{"formula": "triclinic Ag₁₅AlSn₇TcSe₈S₁₆", "sg": "P1", "xc": "r2SCAN+rVV10", "shear modulus of elasticity [GPa]": 11, "Young's modulus [GPa]": 30}
{"formula": "monoclinic NaLiAl₃SbTe₄", "sg": "Pm", "xc": "the study of doping limits (r2SCAN+rVV10, against HSE06's band edges)", "n-type doping limit (E_CBM − EF) [eV]": 0.55, "p-type doping limit above the VBM [eV]": 0.27, "lower of the n-type and p-type doping limits [eV]": 0.27}
{"formula": "orthorhombic CdBeTe₂(010) slab", "sg": "Pna2₁", "xc": "r2SCAN+rVV10", "γ_surf [J/m^2]": 0.4}
{"formula": "Na2AgAl13Te20", "sg": "P1", "case": "neutral Al vacancy", "xc": "r²SCAN", "remark": "unsure", "change in net spin moment caused by a single vacancy [μ_B]": 0.00}
{"formula": "Bi4MgO9", "sg": "P2/c", "xc": "the study of doping limits (r2SCAN, against HSE06's band edges)", "p-type doping limit above the VBM [eV]": 1.58}
{"formula": "triclinic HfGeO₄", "sg": "P1", "xc": "r²SCAN", "shear modulus of elasticity [GPa]": 92, "Young's modulus [GPa]": 242}
{"formula": "Hf3TaOs2N", "sg": "Fd-3m", "xc": "r²SCAN", "ΔEf [eV atom⁻¹]": -1.0}
{"formula": "orthorhombic MgAl₂As₂Te", "sg": "Cmc2₁", "case": "carriers: holes", "xc": "HSE06 with spin-orbit coupling where it matters, averaged at 300 K, over all directions", "HSE06 mean hole effective mass mh* [m_0]": 0.58}
{"formula": "hexagonal MnPd₃(0001) slab", "sg": "P6₃/mmc", "xc": "r²SCAN", "γ_surf [J/m^2]": 1.5}
{"formula": "CaScSe2", "sg": "R-3m", "xc": "PBEsol", "shear modulus of elasticity [GPa]": 45, "Young's modulus [GPa]": 110}
{"formula": "hexagonal Mg₃Ti₄N₂(0001) slab", "sg": "P6₃/mmc", "xc": "r²SCAN", "remark": "on (0001), next to Mg", "energy of dissociatively adsorbed H₂O with adjacent fragments, using the r²SCAN functional [eV]": -2.58}
{"formula": "rhombohedral SrO(011̄2) slab", "sg": "R3̄m", "xc": "the study of a molecule's splitting in DFT (r2SCAN, on a path from the gas that only a learned potential relaxed)", "remark": "on (01−12)", "r2SCAN E_act for surface dissociation of H₂ (gas-phase initial state) [eV]": 0}
{"formula": "SnSi9", "sg": "I-4", "xc": "r²SCAN", "shear modulus of elasticity [GPa]": 62, "Young's modulus [GPa]": 152}
{"formula": "orthorhombic Pd₈Au₇In₃(119) slab", "sg": "Amm2", "xc": "r2SCAN+rVV10", "γ_surf [J/m^2]": 1.5}
{"formula": "beta-BaB₂O₄(0001) slab", "xc": "r2SCAN+rVV10", "γ_surf [J/m^2]": 0.5}
{"formula": "monoclinic YTa₃N₆", "sg": "P2₁/m", "xc": "HSE06", "calculated Eg [eV]": 1.3}
{"formula": "cubic Tc₃Si", "sg": "Fm3̄m", "xc": "r²SCAN", "mass per unit volume [g/cc]": 9.71, "formation energy with respect to competing phases [meV atom⁻¹]": 142, "crystal binding energy relative to isolated atoms [eV atom⁻¹]": 6.03, "density of states at the Fermi energy [per eV per atom]": 1.04, "measured": "Tc3Si (phase not stated): density = 9.822 g/cm³ (X-ray)"}
{"formula": "orthorhombic La₃Bi₅O₈I₄Cl₄", "sg": "Pmm2", "xc": "a fit to the RPA's screening (on r2SCAN's bands)", "screening parameter μ [Å⁻¹]": 1.28}
{"formula": "Nb5S4", "sg": "I4/m", "case": "(110) surface", "xc": "r²SCAN", "γ_surf [J/m^2]": 0.9}
{"formula": "trigonal Bi₂Ni(TeO₆)(SeO₄)₂", "sg": "P3̄1c", "xc": "r2SCAN+rVV10", "calculated Eg [eV]": 0.9}
{"formula": "cubic Mo₂CoGa₃", "sg": "P4₁32", "xc": "r²SCAN", "calculated Eg [eV]": 0.0}
{"formula": "BaSrSn", "sg": "Pnma", "case": "(001) surface", "xc": "PBEsol", "γ_surf [J/m^2]": 0.5}
{"formula": "RbF·H2O", "sg": "C2/m", "xc": "r²SCAN", "volume [Å3/atom]": 15}
{"formula": "YCu2ScTe2Se2", "sg": "R3m", "xc": "HSE06", "volume [Å3/atom]": 25}
{"formula": "Y2MgGeO6", "sg": "Pmc21", "xc": "HSE06", "calculated lowest direct bandgap [eV]": 4.52}
{"formula": "orthorhombic RbCuThSeS₂", "sg": "Cmcm", "xc": "HSE06", "volume [Å3/atom]": 28}
{"formula": "pyrite-type GeN2", "sg": "Pa-3", "xc": "r2SCAN, without spin-orbit coupling, over all directions", "CBM effective mass [m_0]": 0.55}
{"formula": "monoclinic Ba₂TaN₃", "sg": "C2/c", "xc": "r²SCAN", "mass per unit volume [g/cc]": 6.79, "formation energy with respect to competing phases [meV atom⁻¹]": -256, "crystal binding energy relative to isolated atoms [eV atom⁻¹]": 5.72}
{"formula": "HfRh", "sg": "Pm-3m", "xc": "r²SCAN", "volume [Å3/atom]": 17, "measured": "volume = 16.80 Å³/atom (diffraction)"}
{"formula": "rhombohedral MgTi(BO₃)₂", "sg": "R3̄", "xc": "HSE06", "calculated lowest direct bandgap [eV]": 4.69}
{"formula": "monoclinic TlCa₂W₂ReO₁₂", "sg": "C2/c", "xc": "r²SCAN", "shear modulus of elasticity [GPa]": 22, "Young's modulus [GPa]": 58}
{"formula": "monoclinic GdDy₃Ni₄(101) slab", "sg": "Pm", "xc": "r²SCAN", "γ_surf [J/m^2]": 1.2}